Simulation summary

Calculations on Mg8Si3Ge in Pm-3m with PET-MAD-S 1.6 (machine-learned potential) yield a V/N of 21.2 Å³ per atom.
With DFT-r2SCAN, we obtain for Ta2NbC3 in P-6m2 a N(E) within ~0.4 eV of EF of 0.416 states/eV per atom.
Calculations on the (110) surface of W in Im-3m (8.9 Å film) with WC yield a N(E) within ~0.2 eV of EF of 0.716 states/eV per atom.
Calculations on the (100) surface of LuCoMnSi2 in I-4m2 (7.7 Å film) with r2SCAN+rVV10 yield a magnetization M of 0.75 Bohr magnetons per atom.
Calculations on LaNi4Ga in P-6m2 with PET-OMat-S (machine-learned potential) yield a V/N of 15.0 Å³ per atom.
Calculations on LuAl3 in P63/mmc with DFT-r2SCAN yield a calculated density of 5.782 g cm⁻³, a mean NN distance of 2.812 Å, a cell length a of 6.108 Å, a c-axis lattice parameter of 4.549 Å and an average distance from Lu to its 12 nearest neighbors of 3.023 Å.
With EAM (force field), we obtain for B2 AlCo in Pm-3m a Hill-averaged shear modulus GH of 30.31 GPa, a Young's modulus E in the Hill approximation of 84.44 GPa, a VRH Poisson's ratio of 0.393, a polycrystalline P-wave velocity of 5.612 km/s, an isotropic aggregate VS of 2.357 km/s and a Debye temperature (elastic) of 336.9 K. In experiments on AlCo (Pm-3m), the Young's modulus is 294 GPa (B2) and the Debye temperature is 630 K (calorimetric, adiabatic low-temperature calorimetry).
With DFT-PBEsol, we obtain for a (100) slab of Sn2ZnO3 in C2/m (t_film = 13.3 Å) a surface energy per unit area of 0.52 J/m2.
Calculations on a (11-20) slab of MgZnSe2 (thickness ≈ 10 Å, Te substituted for the outermost Se) with DFT-r2SCAN yield an ionization potential of 6.01 eV.
Calculations on a (11-20) slab of CuPt-ordered InGaSb2 in R3m (t_film = 6.7 Å) with DFT-PBEsol yield a mean NN distance of 2.692 Å, a height difference between the highest and lowest nuclei in the film of 5.163 Å and a shortest interatomic distance d_min of 2.634 Å.
With r2SCAN+rVV10, we obtain for a (0001) slab of Fe2S3 in R-3c (t_film = 6.9 Å) (remark: doubtful) a N(E) within ~0.2 eV of EF of 1.056 states/eV per atom.
With PBE+D3(BJ), we obtain for Sb2S3 in R-3m a cell length a of 3.879 Å and a c-axis lattice parameter of 27.20 Å.